Formula  Space group  System  Functional  Remark  Result  lab value
HgZnS<sub>2</sub>  #156  -  PBEsol+D3(BJ)  doubtful: it includes the strain energy of another functional's geometry  formation energy -0.50 eV/atom  -
W<sub>3</sub>TeO<sub>12</sub>  #47  -  r2SCAN  -  calculated band gap 1.43 eV  -
ZrTiGe<sub>2</sub>  #38  under uniaxial strain of +1.5% in the [100] direction, other dimensions fixed  PET-OMat-S (machine-learned potential)  -  elastic strain energy 2.592 meV atom⁻¹; uniaxial stress σ (positive in tension) 2.981 GPa  -
berlinite (aluminium phosphate)  -  +1.6% (0001) biaxial strain, out-of-plane dimension fixed  PBE  -  calculated minimum direct band gap 5.724 eV  -
Sc<sub>2</sub>Ga<sub>2</sub>AlN<sub>5</sub>  #160  -  PBEsol  -  formation energy -1.14 eV/atom  -
Hf3Zr2O10  R-3m  at 16 GPa  PBEsol  -  calculated minimum direct band gap 3.814 eV  -
tungsten triselenide  #129  -  LDA  doubtful  density of states within about 0.2 eV of the Fermi energy 0.305 states/eV per atom  -
MgHgCl<sub>4</sub>  -  ultrathin sheet  PW91  -  ionisation energy 7.72 eV  -
wurtzite ZnS  P63mc  -  PBE  -  lowest optical phonon frequency at Γ (imaginary shown as negative) 67.05 1/cm; average high-frequency dielectric constant 5.845  ZnS (cubic, F-43m): electronic permittivity 5.13
C14 Laves phase TiFe<sub>2</sub>  -  (0001) in-plane biaxial strain of -2.4%  PET-OMat-S (machine-learned potential)  -  average volume per atom 12.2 Å3/atom  unstrained TiFe2 (P63/mmc): volume 13.00 Å³/atom (diffraction)
SrPbHfTiO<sub>6</sub>  #82  (100) in-plane biaxial strain of -2%  PBE  doubtful  hole effective mass m<sub>h</sub>* harmonically averaged over directions 1.209 m_0  -
Hf<sub>2</sub>ZrSiSe<sub>8</sub>  #8  -  PBE  -  average volume per atom 27.5 Å3/atom  -